Calculations on Zr3GeO8 (I-42m) (-2% biaxial strain in the (110) plane) with HSE12s yield a calculated band gap of 5.8 eV.

Calculations on V2TaC2 (C2/c) with r2SCAN meta-GGA yield a near-Fermi-level density of states (DOS, window half-width ≈ 0.2 eV) of 0.512 states/eV per atom.

With rVV10, we obtain for SiGe3S8 (P1, No. 1) an E_f of -0.5 eV/atom.

With rVV10, we obtain for OsOI2 (Immm) an E_f of -0.6 eV/atom.

Calculations on MgLa2GaN (P4/mmm, No. 123) with r²SCAN+D3(BJ)-ATM+SOC yield a calculated band gap of 0.0 eV.

With HSE06 hybrid DFT, we obtain for MgZn7O8 (P3m1, No. 156) a calculated band gap of 2.8 eV.

With HSE06+D3, we obtain for CuC2N3 (Cmcm) (+2% biaxial strain in the (001) plane, other dimensions held) a nearest-neighbor distance averaged over all atoms of 1.290 Å, a minimum first-shell coordination distance d_min of N of 1.163 Å and a longest center-to-vertex distance in the N coordination polyhedron of 1.280 Å.

Calculations on Ga5N4P (Imm2) with PET-OMAD-S (machine-learned potential) yield a ΘD (elastic) of 537.2 K.

Calculations on V2Ni (Fmmm, No. 69) with HSE06 hybrid DFT yield a B0 of 218 GPa.

With rev-vdW-DF2, we obtain for IrRhPt4Al6 (I4/mmm) an atomic volume of 14 A^3/atom.

Calculations on AgCuZn2 (P4/mmm, No. 123) with DFT (PBEsol) yield an atomic volume of 14 A^3/atom.

Calculations on IrNiCuAl (F-43m) with HISS (remark: without LO-TO splitting) yield a highest phonon wavenumber at q = 0 (without LO–TO splitting) of 325 1/cm.

With DFT-LDA, we obtain for Sn3Si5 (R3m, No. 160) (using the Ge3Si5 cell parameters) a near-Fermi-level density of states (DOS, window half-width ≈ 0.2 eV) of 0.217 states/eV per atom.

With SevenNet-0 (machine-learned potential), we obtain for NiAu2In4 (R-3m, No. 166) an E_f of -0.2 eV/atom.

Calculations on Ca4HgO5 (I4/m, No. 87) with HSE06 hybrid DFT (remark: doubtful) yield a hole eff. mass (directional harmonic avg.) of 1.445 m_0.

Calculations on Nb3Ru6MnFe2 (Immm, No. 71) with DFT (PBEsol) yield a net magnetization of 1.1 μB per atom.

With HSE06 hybrid DFT, we obtain for InAlAsSb (Pmm2, No. 25) (ε_biax = -3.6% in the (100) plane) a calculated lowest direct bandgap of 0.967 eV.

Calculations on ilmenite zinc metastannate (ε_biax = +3% in the (0001) plane) with r2SCAN meta-GGA yield a lattice strain Δd/d0 of the (0001) planes of -2.490 %.

With HSE06 hybrid DFT, we obtain for Ca2PSb2 (Immm, No. 71) a calculated band gap of 0.0 eV.

With HSE06 hybrid DFT, we obtain for Zn3S2Se (I-4m2) (-0.5% biaxial strain in the (100) plane) a calculated lowest direct bandgap of 2.957 eV.

With r2SCAN meta-GGA, we obtain for In2Sc2AlN5 (R3m, No. 160) a calculated density of 6.148 g/cm^3, a nearest-neighbor distance averaged over all atoms of 2.220 Å, an a-axis lattice constant of 3.170 Å, a cell parameter along the c axis of 38.79 Å and a mean bond length between the In site and its 6 nearest neighbours of 2.296 Å.

With PET-MAD-S 1.6+D3(BJ) (machine-learned potential), we obtain for 2H-gallium(II) sulfide (+2.25% uniaxial deformation along [0001]) an atomic volume of 22 A^3/atom. In experiments on unstrained GaS (P63/mmc), the volume is 21.57 Å³/atom (diffraction).

Calculations on ZnSe (Fm-3m) (+2% biaxial strain in the (001) plane) with PET-OMat-S (machine-learned potential) yield a wavenumber of the lowest-lying optical phonon at the Brillouin zone centre (negative if imaginary) of -82.11 1/cm.

With HSE06 hybrid DFT, we obtain for Ti2Cu3Ga (R-3m) (remark: doubtful: it includes the strain energy of another functional's geometry) an E_f of -0.2 eV/atom.

With DFT (PBEsol), we obtain for RaAu2Br6 (Immm, No. 71) a near-Fermi-level density of states (DOS, window half-width ≈ 0.2 eV) of 0.308 states/eV per atom, a polycrystalline shear modulus in the Voigt-Reuss-Hill approximation of 7.91 GPa, a Young's modulus (Voigt–Reuss–Hill average) of 21.69 GPa, a VRH Poisson's ratio of 0.370, a polycrystalline P-wave velocity of 2.420 km/s and a vt (polycrystal) of 1.098 km/s.

With r2SCAN meta-GGA, we obtain for TaNbCN (Pmn21, No. 31) a bulk resistivity at room temperature of 27 μΩ cm.

Calculations on La2Al3Ge (P-6m2, No. 187) (using the Sr2Al3Ge cell parameters) with DFT (PBEsol) yield a bulk resistivity × MFP, c direction of 29.23 10⁻¹⁶ Ω m².

Calculations on SnSiO4 (Cmmm, No. 65) (+1% uniaxial deformation along [001]) with r2SCAN meta-GGA yield an a-axis lattice constant of 6.227 Å, a b of 6.417 Å, a cell parameter along the c axis of 2.980 Å, a calculated density of 5.880 g/cm^3, a nearest-neighbor distance averaged over all atoms of 1.836 Å and a minimum first-shell coordination distance d_min of O of 1.746 Å.

Calculations on Y3GaN (Pm-3m, No. 221) with r²SCAN-L yield an E_f of -1.1 eV/atom.

With SevenNet-l3i5 (machine-learned potential), we obtain for Hf3Ru2Cu (P4/mmm) an atomic volume of 17 A^3/atom.

Calculations on TiSiC2 (P63mc, No. 186) (ε_biax = -3% in the (10-10) plane) with PBEsol on HSE06 bands + spin-orbit coupling (remark: doubtful) yield a one-third of the trace of the electron mobility tensor at 300 K of 358.2 cm²/(V s), a mean electron mobility in the plane of strain at 300 K of 286.4 cm²/(V s) and an out-of-plane electron mobility at 300 K under in-plane strain of 501.9 cm²/(V s).

Calculations on MgV2S6 (C2/m) (-1.5% biaxial strain in the (001) plane) with r2SCAN meta-GGA yield a longest center-to-vertex distance in the S coordination polyhedron of 2.739 Å and a lattice strain Δd/d0 of the (001) planes of 1.265 %.